{"formula": "CdZn2SeTe2", "sg": "P3m1, no. 156", "case": "+1.5% strain along [11-20], no Poisson relaxation", "xc": "HSE", "calculated energy gap [eV]": 0.99}
{"formula": "hexagonal MoSi2", "case": "[0001] axis strained uniaxially by -1.5%", "xc": "HSE", "volume per atom [A^3/atom]": 13.1, "experiment": "unstrained MoSi2 (I4/mmm): volume 13.42 Å³/atom (diffraction)"}
{"formula": "Cd3AsCl3", "sg": "Pm, no. 6", "xc": "r²SCAN", "formation energy from the elements [eV/atom]": -0.91}
{"formula": "Lu2NBi", "sg": "P4/nmm", "xc": "HISS", "remark": "doubtful: the k-points may have missed a band edge, or a crossing of bands", "calculated E_g^dir [eV]": 0.159}
{"formula": "Mn2Au4Pd3", "sg": "C2/m, no. 12", "xc": "HSE", "remark": "not the ground state", "DOS within ~0.2 eV of E_F [states/eV per atom]": 0.288, "spin polarization P close to the Fermi level [%]": -8.38, "largest single-site spin moment (m_max) [Bohr magnetons]": 4.543}
{"formula": "BaCaPH", "sg": "P63mc", "xc": "MACE-MPA-0 (machine-learned potential)", "bulk elastic modulus [GPa]": 38}
{"formula": "ScAl2B6", "sg": "P6/mmm", "xc": "r²SCAN", "volume per atom [A^3/atom]": 8.9}
{"formula": "CdTiN2", "sg": "I-42d, no. 122", "xc": "MACE-MPA-0 (machine-learned potential)", "elastic stiffness coefficient c44 [GPa]": 64.27, "ν_VRH": 0.350, "longitudinal sound velocity v_l (polycrystalline) [km s⁻¹]": 6.063, "aggregate shear-wave velocity V_S [km s⁻¹]": 2.915, "Debye temperature Θ_D from the average sound velocity [K]": 403.7}
{"formula": "LaPdAl", "sg": "P-6m2", "xc": "r²SCAN", "DOS within ~0.2 eV of E_F [states/eV per atom]": 0.761, "average Fermi velocity [10⁵ m/s]": 4.651}
{"formula": "Ag2TeI6", "sg": "R-3, no. 148", "xc": "rVV10", "lowest zone-center optical phonon frequency (negative if imaginary) [cm-1]": 21.86}
{"formula": "TlGaSSe", "sg": "P63mc, no. 186", "case": "[11-20] axis strained uniaxially by +3.6%", "xc": "rev-vdW-DF2", "remark": "doubtful: the gap is so narrow that the bands may be crossed or inverted", "calculated energy gap [eV]": 0.06}
{"formula": "CoPtAuAgSn4", "sg": "Cm, no. 8", "case": "at the lattice parameters of CoNiAuAgSn4", "xc": "HISS", "DOS within ~0.2 eV of E_F [states/eV per atom]": 0.325}